DFT results

TaYN₂O (space group P4mm), same cell size and shape as LaTaN₂O
functional: rSCAN
computed smallest direct gap: 1.173 eV
experiment: unstrained TaYN2O (alloy, Pnma): band gap = 2.1 eV (diffuse reflectance)

Sc₂S₂Se (space group Immm)
functional: SCAN+rVV10
hole mass (harmonic mean over directions): 0.349 m_e

Zr2Co3Ni (space group R-3m), +1.5% biaxial strain in the (10-10) plane
functional: PET-OMAD-S (machine-learned potential)
volume: 13.4 Å³/atom

α-AuTi
functional: r2SCAN-L
volume: 17.1 Å³/atom
experiment: AuTi (Pm-3m): volume = 17.23 Å³/atom (diffraction)

La₄AsP₂Se (space group P2/m)
functional: AM05
density of states within about 0.2 eV of the Fermi level: 0.290 states/eV per atom

TiNbV2N4 (space group P4/mmm)
functional: r2SCAN
remark: doubtful: a missing or small moment may come from starting with too little spin, or none
density: 6.546 g/cm³
mean distance to the nearest neighbour: 2.082 Å
lattice constant a: 2.995 Å
lattice constant c: 8.448 Å
mean distance from the Ti site to its 6 nearest neighbours: 2.102 Å

CuAuBrI (space group P3m1)
functional: TM
remark: doubtful: it includes the strain energy of another functional's geometry
formation energy: 0.00 eV/atom

CdHfF6 (space group R-3)
functional: PET-OMat-S (machine-learned potential)
remark: without LO-TO splitting
highest zone-center phonon frequency: 634 cm-1

GaBa₄ (space group I4/m)
functional: PBEsol
bulk modulus: 12 GPa

BiCu₂In₂Sb (space group P-4m2), at 4 gigapascals
functional: SCAN
remark: doubtful: the k-mesh, or the interpolation on it, may be too coarse
density of states within about 0.2 eV of the Fermi level: 0.455 states/eV per atom

Ni₄Zr₃Si₃Ge (space group Imm2), under biaxial strain of -1% in the (001) plane
functional: r2SCAN
density of states within about 0.4 eV of the Fermi level: 0.370 states/eV per atom
energy relative to the unstrained cell: 3.217 meV/atom
mean in-plane stress, positive in tension: -3.706 GPa

FeHfBC (space group P4/nmm), under biaxial strain of +3% in the (001) plane
functional: OFR2
remark: not the ground state
net magnetic moment: 0.30 μB/atom